Calculated properties

Calculations on Na3YBi2S6 (#12) with r²SCAN yield a heat of formation of -1.30 eV atom⁻¹.
With r2SCAN+rVV10, we obtain for In3Sn2Bi2 (#71) a real part of the relative permittivity at 633 nm of -23 and a dielectric loss factor ε″ at 633 nm wavelength of 25.
Calculations on KPtSn3 (#107) with r²SCAN yield a zz component of the K electric-field-gradient tensor in its principal axis system of 0.77 ×10²¹ V/m², a ηQ(K) of 0.00, a magnitude of the K quadrupole coupling constant of 1.12 MHz and a position of the highest-frequency peak in the potassium NQR spectrum of 0.559 MHz.
With HSE06, we obtain for TlAgS (Pnma) a theoretical energy gap of 1.07 eV.
With r²SCAN, we obtain for Ba2Au6AlBi (#166) a Ba 5p orbital occupancy per atom of 6.0, an occupied Ba 5p band center relative to the Fermi level of -14.13 eV, an Au 5d orbital occupancy per atom of 9.8, an occupied Au 5d band center relative to the Fermi level of -4.52 eV, an Al 3p orbital occupancy per atom of 2.7 and an occupied Al 3p band center relative to the Fermi level of -3.79 eV.
Calculations on Y3ZnN (#62) with r²SCAN yield a CIELAB lightness L* of 72, a CIE a* of 1, a b* of -1 and a colour coordinate C* (CIELAB) of 1.
Calculations on MgPdIr2O6 (#65) with r²SCAN yield a plasma energy of 1.85 eV, a root mean square (RMS) electron velocity on the Fermi surface of 1.86 ×10⁵ m/s, a ρλ of 29.8 ×10⁻¹⁶ Ω m², a minimum plasma energy ħω_p of 1.31 eV, a largest intraband plasma frequency of 2.22 eV and a ρ × λ (best axis) of 22.6 ×10⁻¹⁶ Ω m².
Calculations on KCrTeO6 (#149) with r²SCAN yield a K 3p orbital occupancy per atom of 6.0, a potassium 3p band centre (filled states only, valence band top at zero) of -11.05 eV, a Cr 3d orbital occupancy per atom of 3.9, a chromium 3d band centre (filled states only, valence band top at zero) of -3.60 eV, a Te 5s orbital occupancy per atom of 0.7 and a tellurium 5s band centre (filled states only, valence band top at zero) of -9.49 eV.
Calculations on ScAgAl (#187) with r²SCAN yield an average QTAIM atomic volume of Sc of 12.1 Å^3, an average QTAIM atomic volume of Ag of 27.2 Å^3 and an average QTAIM atomic volume of Al of 17.0 Å^3.
Calculations on CaAgGa2 (#62) with r²SCAN yield an Im ε_inter at ħω = 0.5 eV of 36, an Im ε_inter at ħω = 0.75 eV of 24, an Im ε_inter at ħω = 1 eV of 20, an Im ε_inter at ħω = 1.25 eV of 19, an Im ε_inter at ħω = 1.5 eV of 20 and an Im ε_inter at ħω = 2 eV of 25.
With r²SCAN, we obtain for Zr8NbBi2 (C2/m) an average QTAIM atomic volume of Zr of 20.6 Å^3, an average QTAIM atomic volume of Nb of 24.1 Å^3 and an average QTAIM atomic volume of Bi of 31.5 Å^3.
With r2SCAN+rVV10, we obtain for Li3NpPu2Te6 (C2/m) a heat of formation of -1.31 eV atom⁻¹.
With r²SCAN, we obtain for LuCrO4Cl (#12) a shortest Cr–O distance of 1.61 Å, a shortest Lu–O distance of 2.24 Å and a shortest Lu–Cl distance of 2.63 Å.
Calculations on BaAg2GeSe4 (I222) with HSE06 yield a theoretical minimum direct energy gap of 0.92 eV and a theoretical band gap in the presence of spin-orbit coupling of 0.92 eV. Experiment gives BaAg2GeSe4 (I222) a band gap of 1.57 eV (298 K, diffuse reflectance).
With r2SCAN+U, we obtain for InV2O5 (#63) a bulk modulus of 174 GPa.
Calculations on PtCu2Zn (#119) with r²SCAN yield a maximum ρλ over the transport axes of 12.0 ×10⁻¹⁶ Ω m².